At the GGA-PBEsol level, SrCa3Zn2 (space group #123) shows a cell volume per atom of 30.5 Å³/atom. At the LDA level, Ti2CoPtNi2Zn2 (space group #21) shows a cell volume per atom of 12.3 Å³/atom. At the r2SCAN+SOC level, NbRe4 (space group #139) shows a cell volume per atom of 15.4 Å³/atom. According to BEEF-vdW, hcp elemental tin has a cell volume per atom of 28.6 Å³/atom. Experimentally, Sn (I41/amd) has a volume of 27.06 Å³/atom (298 K, diffraction). At the PET-OMat-S (machine-learned potential) level, chalcopyrite AISe (space group #122) ((110) biaxial strain, ε = +0.5%) shows a cell volume per atom of 29.1 Å³/atom. In the lab, unstrained AgInSe2 (I-42d) shows a volume of 27.00 Å³/atom (diffraction). At the LDA level, YCuOSe (space group #129) (pressure: 2.5 GPa) shows a cell volume per atom of 15.0 Å³/atom. At the LDA level, CrB-type nickel monoboride shows a cell volume per atom of 7.7 Å³/atom. In experiments on it, the volume is 8.02 Å³/atom (diffraction). According to r2SCAN+rVV10, Cu3Sn (space group #194) has a cell volume per atom of 13.9 Å³/atom. In experiments on Cu3Sn (Cmcm), the volume is 14.28 Å³/atom (293 K, diffraction).